Calculated properties

formula  symmetry  case  theory  remark  result  observed
K2Mn2O3  P21/c  -2.25% biaxial strain in the (100) plane, other dimensions held  PET-OMat-S (machine-learned potential)  -  strain energy E_s 7.729 meV per atom; mean in-plane normal stress in the tension-positive convention -3.415 GPa  -
TaMo  Cmmm  +1.2% shear strain between [100] and [010]  GGA-PBE  -  electronic density of states near the Fermi level (within about 0.2 eV) 0.725 states/eV per atom; average electron speed at the Fermi level 6.457 10⁵ m/s; strain energy E_s 0.371 meV per atom; shear stress 0.586 GPa  -
TaTi3Si2Ge2  Pmmm  +4.5% uniaxial strain along [010]  GGA-PBE  -  V/N 16.2 Å^3/atom  -
MoAl2  P4/mmm  +1.5% biaxial strain in the (001) plane, other dimensions held  EAM (force field)  without LO-TO splitting  ω_max(Γ) 240 1/cm  -
In2Ga2SSe3  #156  -1.2% biaxial strain in the (0001) plane  PBE+D3(BJ)  -  m_h* (harmonic average over directions) 0.382 mₑ; strain energy E_s 2.458 meV per atom; mean in-plane normal stress in the tension-positive convention -1.177 GPa  -
Hf5NbC6  C2/m  +2% biaxial strain in the (001) plane  GGA-PBEsol  -  electronic density of states near the Fermi level (within about 0.4 eV) 0.195 states/eV per atom  -
In3Ga3Al2N8  #8  +3% biaxial strain in the (100) plane  GGA-PBE  -  longest N bond length in the first coordination shell 2.212 Å; out-of-plane strain ε_⊥ for the (100) orientation -1.667 %  -
K5Cl4I  P4/mmm  -  GGA-PBE  -  mass per unit volume 2.215 g/cc; mean nearest-neighbour distance 3.248 Å; a-axis lattice constant 9.274 Å; lattice parameter c 4.046 Å; mean first-shell distance at the K site 3.348 Å  -
Ge2VSbTe5  #156  -1.5% biaxial strain in the (0001) plane  rev-vdW-DF2  -  electronic density of states near the Fermi level (within about 0.2 eV) 0.456 states/eV per atom; spin polarisation of the electronic states near the Fermi level 91.56 %; max. atomic spin moment m_s 2.089 μ_B; strain energy E_s 3.411 meV per atom; mean in-plane normal stress in the tension-positive convention -1.264 GPa  -
MnFe2Co2Ni7  P-4m2  -  MEAM (force field)  -  lowest zone-center optical phonon frequency (negative if imaginary) 101.2 1/cm  -
Pb2Rh  #140  -  PET-MAD-S 1.6 (machine-learned potential)  -  V/N 22.3 Å^3/atom  volume 21.64 Å³/atom (diffraction)
LiAuB2C2  #164  -  r²SCAN  -  E_f -0.03 eV/atom  -
HfCoIr2Si4  #6  -1.5% biaxial strain in the (001) plane  GGA-PBEsol  -  electronic density of states near the Fermi level (within about 0.2 eV) 0.372 states/eV per atom; strain energy E_s 6.869 meV per atom; mean in-plane normal stress in the tension-positive convention -5.252 GPa  -
NbTiSe3Te  #156  +0.75% biaxial strain in the (0001) plane  r2SCAN+rVV10  -  V/N 23.6 Å^3/atom  -
ZrMoCN  #160  -  r²SCAN  -  electronic density of states near the Fermi level (within about 0.2 eV) 0.368 states/eV per atom; average electron speed at the Fermi level 5.014 10⁵ m/s  -
Ga3AlAs4  #156  +1.5% uniaxial strain along [0001], other dimensions held  MACE-MPA-0+D3(BJ) (machine-learned potential)  -  lowest zone-center optical phonon frequency (negative if imaginary) 49.89 1/cm  -
GeSi3O8  #12  +1.5% biaxial strain in the (100) plane, other dimensions held  SevenNet-l3i5 (machine-learned potential)  -  strain energy E_s 7.912 meV per atom; mean in-plane normal stress in the tension-positive convention 9.773 GPa  -
BiSbSeTe2  #8  +2% biaxial strain in the (001) plane  PBE+D3(BJ)  doubtful: the gap is so narrow that the bands may be inverted  electron effective mass 0.11 mₑ  -
W2SSe3  P-3m1  -  r2SCAN+D3(BJ)  -  computed E_gap 0.84 eV  -
ReSTe  #216  -  r²SCAN  -  computed E_gap 0.25 eV  -
NaCO2  P21/c  -  HSE06@PBE  -  computed E_gap 5.17 eV  -
Hg2SSe  #115  -  Stillinger-Weber (force field)  -  bulk modulus 59 GPa  -
MgZnCl4  #12  -1.6% biaxial strain in the (100) plane  PBE+D3(BJ)  -  computed min. direct gap 4.646 eV  -
CuAu-I AlGaAs2  -  +1.5% biaxial strain in the (110) plane  GGA-PBE  doubtful  one-third of the trace of the high-frequency dielectric tensor 12.70  -
Cu2Ti3TeP6O24  #146  -3% biaxial strain in the (0001) plane  r²SCAN  -  computed min. direct gap 0.735 eV  -
Ce2SnS5  #55  +1% biaxial strain in the (100) plane, other dimensions held  CHGNet 0.3.0 (machine-learned potential)  doubtful: it relaxed to a cell whose proportions differ from the given one's by over 8%  strain energy E_s 1.438 meV per atom; mean in-plane normal stress in the tension-positive convention 1.053 GPa  -
Ba2YNi4O8  #65  -  GGA-PBE  -  V/N 13.3 Å^3/atom  -
rhombohedral Al4C3  -  +3% biaxial strain in the (0001) plane  GGA-PBEsol  without LO-TO splitting  ω_max(Γ) 863 1/cm  unstrained Al4C3 (R-3m): highest zone-centre phonon 864.4 cm⁻¹ (powder, Raman)
CoPt2Ni  #65  -1% biaxial strain in the (010) plane  EAM (force field)  -  V/N 12.7 Å^3/atom  -
aktashite (Cu6Hg3As4S12)  -  -  r2SCAN+D3(BJ)  -  electron effective mass 0.14 mₑ  -
ScGaB2N4  #38  -  MACE-MPA-0 (machine-learned potential)  -  lowest zone-center optical phonon frequency (negative if imaginary) 144.0 1/cm  -
YNi2B2C  #139  -2% biaxial strain in the (001) plane  GGA-PBE  -  electronic density of states near the Fermi level (within about 0.2 eV) 0.498 states/eV per atom; strain energy E_s 8.142 meV per atom; mean in-plane normal stress in the tension-positive convention -6.404 GPa  -